First-principles data

Q: What does PBE give for KLaHf2O6 (P4/mmm) (remark: doubtful: it includes the strain energy of another functional's geometry)?
A: The E_form is -3.3 eV atom⁻¹.

Task: estimate the PBE+D3(BJ) result for WTiSSe3 (P3m1) (-1.5% biaxial strain in the (0001) plane).
Answer: relative change in the (0001) interplanar spacing 0.629 %

Task: estimate the PBEsol result for an ultrathin sheet of molybdenum ditelluride (MoTe2) (+2.4% biaxial strain in its plane).
Answer: electron affinity χ 4.0 eV

Task: estimate the LDA result for Ga2In3N4As (Imm2).
Answer: density of electronic states g(E) within roughly 0.2 eV on either side of the Fermi level 0.152 states/eV per atom

Q: What does r²SCAN+rVV10 give for Mg4VN4 (P-43m) (+2.4% biaxial strain in the (001) plane)?
A: The total magnetic moment per atom is 0.1 μB/atom.

Task: estimate the LDA result for Sn2Hf4C3Ge3 (P3m1).
Answer: cell volume per atom 19 Å³/atom

Task: estimate the rev-vdW-DF2 result for w-BN (P63mc).
Answer: E_form -1.4 eV atom⁻¹
When it is measured, the formation enthalpy is -263.2 kJ/mol, or -1.364 eV/atom (powder, 298.15 K, fluorine bomb calorimetry).

Q: What does PET-OMat-S (machine-learned potential) give for Ti2PN (P4/mmm) (remark: without LO-TO splitting)?
A: The top zone-centre optical mode is 501 cm⁻¹.

Task: estimate the PBE+U result for cubic cesium manganese fluoride (Pm-3m) (remark: not the ground state).
Answer: total magnetic moment per atom 1.0 μB/atom

Q: What does RPBE give for PdAgCuBi (P3m1) (on the lattice of PdAgCuIn)?
A: The density of electronic states g(E) within roughly 0.2 eV on either side of the Fermi level is 0.313 states/eV per atom.

Task: estimate the PBE result for rock-salt hafnium nitride.
Answer: bulk elastic modulus 272 GPa
Experiment gives it a bulk modulus of 260 GPa.

Task: estimate the Stillinger-Weber (force field) result for Zn6SeSTe4 (P3).
Answer: C44 26.22 GPa, Voigt-Reuss-Hill Poisson ratio ν_VRH 0.326, aggregate compressional wave velocity V_P 4.637 km/s, S-wave velocity of the polycrystalline material 2.358 km/s and elastic-constant Debye temperature T_D 265.8 K

Q: What does PBE0 give for Ga4TeSeS2 (P3m1)?
A: The calculated direct band gap is 1.529 eV.

Task: estimate the PBEsol result for TlInAsBr (Fmmm) (+2% biaxial strain in the (100) plane).
Answer: lattice constant a 6.969 Å, unit-cell edge length b 11.04 Å, cell length c 11.88 Å, volumetric mass density 6.889 g/cm3, nearest-neighbor distance averaged over all atoms 2.856 Å and shortest As nearest-neighbour distance 2.646 Å

Q: What does r2SCAN give for TaZrC2 (R-3m) (on the lattice of TaNbC2)?
A: The density of electronic states g(E) within roughly 0.2 eV on either side of the Fermi level is 0.252 states/eV per atom and the average v_F is 8.009 10⁵ m/s.

Q: What does PBE+D3(BJ) give for hafnium tetrachloride (HfCl4) (P2/c) (+1% uniaxial strain along [001], other dimensions held) (remark: doubtful)?
A: The hole conductivity effective mass (directional harmonic mean) is 1.754 mₑ.

Task: estimate the GLLB-SC result for Cs2LiInBr6 (P4/mmm) (P4/mmm order with 33% unlike pairs).
Answer: calculated VBM–CBM gap 1.5 eV

Q: What does PET-MAD-S 1.6 (machine-learned potential) give for ordered Ge2.5Si0.5C (R3m)?
A: The cell volume per atom is 17 Å³/atom.

Task: estimate the PET-MAD-S 1.6 (machine-learned potential) result for Mo3IrCuAl3 (P3m1) (-1% biaxial strain in the (0001) plane).
Answer: strain energy 3.154 meV/atom and half-trace of the in-plane stress tensor (compression negative) -3.288 GPa

Task: estimate the PET-OMat-S (machine-learned potential) result for Si3Ge5 (P3m1).
Answer: E_form 0.0 eV atom⁻¹

Q: What does PBEsol give for TiMoRh3Co3 (P-4m2)?
A: The density of electronic states g(E) within roughly 0.2 eV on either side of the Fermi level is 0.794 states/eV per atom.

Q: What does PBE give for RbKNb2O6 (P4/mmm) (+0.8% uniaxial strain along [001]) (remark: doubtful)?
A: The hole conductivity effective mass (directional harmonic mean) is 1.524 mₑ.

Q: What does LDA give for Al3NPSb (Cm)?
A: The cell volume per atom is 18 Å³/atom.

Task: estimate the LDA result for Bi5AsSe3Te3 (P3m1) (remark: doubtful: the gap is so narrow that the bands may be inverted).
Answer: hole conductivity effective mass (directional harmonic mean) 0.262 mₑ

Task: estimate the PBEsol result for RuNi2Al (Fm-3m) (on the lattice of MnNi2Al).
Answer: total magnetic moment per atom 0.3 μB/atom

Task: estimate the GFN1-xTB (tight binding) result for wurtzite silicon carbide (+1% biaxial strain in the (0001) plane).
Answer: cell volume per atom 12 Å³/atom
Experiment gives unstrained SiC (P63mc) a volume of 10.34 Å³/atom (diffraction).

Task: estimate the PET-OMat-S (machine-learned potential) result for Pt2Ni2GeSi3 (Pm) (-0.75% uniaxial strain along [100]).
Answer: cell volume per atom 14 Å³/atom

Task: estimate the PBE result for Ga2Al2NP3 (Fmm2).
Answer: total energy with respect to the C2-ordered phase 0.130 meV/atom

Q: What does PBEsol give for TiYTa2O8 (C2)?
A: The ⟨d_NN⟩ (Ti site, 8-fold coordination) is 2.211 Å.

Q: What does r2SCAN give for K4MoPtF12 (R-3m)?
A: The total magnetic moment per atom is 0.1 μB/atom.

Q: What does r²SCAN+D3(BJ) give for ZrPtS2Se2 (P-3m1) (+6.75% shear strain between [1-100] and [11-20])?
A: The density of electronic states g(E) within roughly 0.4 eV on either side of the Fermi level is 0.113 states/eV per atom.

Q: What does r2SCAN give for rock-salt LiBr (Fm-3m) (at 3 GPa)?
A: The calculated VBM–CBM gap is 6.5 eV.
When LiBr (rock salt, Fm-3m) at ambient pressure is measured, the band gap is 7.6 eV (mostly low-temperature values).